{"formula": "orthorhombic Ga3Al2AsP4", "sg": "Imm2", "xc": "PET-OMat-S (machine-learned potential)", "formation energy per atom [eV per atom]": -0.47}
{"formula": "orthorhombic yttrium iridium boride YIr2B2", "sg": "Fddd", "observed": "a = 5.751, b = 9.247, c = 10.832 Å (diffraction, on the paper's own axes)", "xc": "DFT-r2SCAN", "remark": "doubtful: two programs disagree under PBEsol", "c [Å]": 10.79}
{"formula": "orthorhombic Pt-Cu-Zn compound Pt2CuZn", "sg": "Cmmm", "xc": "PET-OMat-S (machine-learned potential)", "V/N [Å^3/atom]": 14.2}
{"formula": "monoclinic copper aluminum telluride CuAlTe2", "sg": "Pm", "case": "at p = 2 GPa", "xc": "r2SCAN+D3(BJ)-ATM+SOC", "V/N [Å^3/atom]": 24.6}
{"formula": "orthorhombic zirconium niobium tungsten phosphide ZrNb2WP4", "sg": "Pmm2", "xc": "DFT-r2SCAN", "e-ph coupling constant": 0.240, "electron mean free path at 300 K [nm]": 6.731}
{"formula": "monoclinic cesium rubidium potassium chloride Cs2RbKCl4", "sg": "P2/m", "xc": "PET-MAD-S 1.6+D3(BJ) (machine-learned potential)", "elastic Debye temperature θD [K]": 168.5}
{"formula": "rhombohedral hafnium gold carbide Hf2AuC", "sg": "R3m", "case": "in the Nb2AuC lattice", "xc": "DFT-PBEsol", "room-temperature resistivity [micro-ohm cm]": 35.2}
{"formula": "cubic lithium copper telluride LiCuTe", "sg": "F-43m", "xc": "DFT-HSE06", "calculated density [g/cm^3]": 5.379, "mean nearest-neighbor separation [Å]": 2.708, "lattice constant a [Å]": 6.254, "average of the 8 shortest interatomic distances from the Te site [Å]": 2.708}
{"formula": "CsKPdCl4", "sg": "Pmmm", "case": "+3% biaxial strain in the (001) plane", "xc": "DFT-r2SCAN", "V/N [Å^3/atom]": 34.8}
{"formula": "monoclinic Cu2CdSnSSe3", "sg": "Cm", "case": "ε_[010] = +2%, uniaxial", "xc": "r2SCAN+rVV10", "V/N [Å^3/atom]": 23.5}
{"formula": "tetragonal tantalum cobalt germanide TaCoGe", "sg": "P4/nmm", "case": "ε = +1.5% along [001], all other strain components zero", "xc": "SevenNet-l3i5 (machine-learned potential)", "remark": "without LO-TO splitting", "highest Γ-point phonon frequency [1/cm]": 278}
{"formula": "TiPtSi", "sg": "P63mc", "xc": "RPA@r2SCAN", "E − E(F-43m) [meV per atom]": 23.52}
{"formula": "rutile IrO2", "case": "+2.25% shear, axes [100] and [001]", "xc": "SCAN+rVV10", "density of states within about 0.2 eV of the Fermi energy [states/eV per atom]": 0.471, "strain energy per atom [meV per atom]": 1.862, "tangential stress [GPa]": 2.685}
{"formula": "trigonal yttrium scandium indium nitride YSc4InN6", "sg": "P-3m1", "xc": "PET-OMAD-S (machine-learned potential)", "V/N [Å^3/atom]": 11.9}
{"formula": "tetragonal LiAgZnSiSe4", "sg": "I-4", "xc": "DFT-r2SCAN", "mh* (harmonic average over directions) [mₑ]": 0.877}
{"formula": "monoclinic As2OSe2", "sg": "C2/m", "xc": "r2SCAN+D3(BJ)", "CBM effective mass [mₑ]": 0.40}
{"formula": "tetragonal calcium lutetium aluminum oxide CaLu2AlO", "sg": "P4/mmm", "xc": "LAK", "formation energy per atom [eV per atom]": -1.37}
{"formula": "trigonal GeAs4STe6", "sg": "P-3m1", "xc": "DFT (LDA)", "remark": "without LO-TO splitting", "highest Γ-point phonon frequency [1/cm]": 238}
{"formula": "tetragonal calcium silver copper silicide CaAgCuSi2", "sg": "I-4m2", "case": "at p = 4.5 GPa", "xc": "DFT (LDA)", "density of states within about 0.2 eV of the Fermi energy [states/eV per atom]": 0.259}
{"formula": "tetragonal Sc-Pd-Cu compound Sc2PdCu", "sg": "P4/mmm", "xc": "DFT-PBEsol", "remark": "doubtful", "room-temperature resistivity [micro-ohm cm]": 17.9}
{"formula": "tetragonal beryllium cadmium sulfide BeCd3S4", "sg": "I-42m", "xc": "DFT-PBEsol", "formation energy per atom [eV per atom]": -0.74}
{"formula": "orthorhombic SrNbNO2", "sg": "Ima2", "xc": "DFT-r2SCAN", "V/N [Å^3/atom]": 13.4}
{"formula": "tetragonal Au4Al2Sn3BiSb2", "sg": "I-42m", "case": "in the Au4In2Sn3BiSb2 lattice", "xc": "DFT-HSE06", "calculated energy band gap [eV]": 0.00}
{"formula": "tetragonal BaRu2BP", "sg": "I4mm", "xc": "DFT-r2SCAN", "300 K lattice-scattering resistivity in the basal plane [micro-ohm cm]": 17.25, "phonon-limited resistivity along the c axis at 300 K [micro-ohm cm]": 39.16, "e-ph coupling constant": 0.153, "electron mean free path at 300 K [nm]": 17.18}
{"formula": "tetragonal ordered Cd0.2Mg0.8O", "sg": "I-4m2", "case": "+6.75% shear, axes [001] and [100]", "xc": "r2SCAN+D4", "calculated energy band gap [eV]": 2.34}
{"formula": "orthorhombic ordered AlP0.8Sb0.2", "sg": "Imm2", "xc": "SG4", "remark": "doubtful: the gap is so narrow that the bands may be inverted", "CBM effective mass [mₑ]": 0.31}
{"formula": "tetragonal AgZnAsS4", "sg": "I-4", "xc": "DFT-r2SCAN", "ε(0)": 9.5}
{"formula": "orthorhombic Al3GaN2P2", "sg": "Cmm2", "xc": "PET-OMat-S (machine-learned potential)", "modulus of rigidity (Hill average) [GPa]": 65.82, "E_VRH [GPa]": 165.4, "highest Γ-point phonon frequency of the simulation cell [1/cm]": 531.4, "νH": 0.257, "theoretical Vickers hardness (Hv, empirical model) [GPa]": 9.939, "longitudinal sound velocity vl (polycrystalline) [km s⁻¹]": 7.845}
{"formula": "cubic Y-Zn-Al compound Y2ZnAl", "sg": "Fm-3m", "xc": "vdW-DF-cx", "density of states within about 0.2 eV of the Fermi energy [states/eV per atom]": 0.625, "avg. Fermi velocity vF [10⁵ m/s]": 3.572}
{"formula": "tetragonal Sr2ScO3H", "sg": "I4mm", "xc": "DFT-r2SCAN", "CBM effective mass [mₑ]": 2.21}
{"formula": "trigonal yttrium scandium indium nitride YScInN3", "sg": "P3m1", "case": "-0.75% (10-10) biaxial strain", "xc": "SG4", "V/N [Å^3/atom]": 12.5}
{"formula": "trigonal calcium tin sulfide Ca2SnS3", "sg": "P-3m1", "xc": "DFT-r2SCAN", "lowest zone-center optical phonon frequency (negative if imaginary) [1/cm]": 45.88}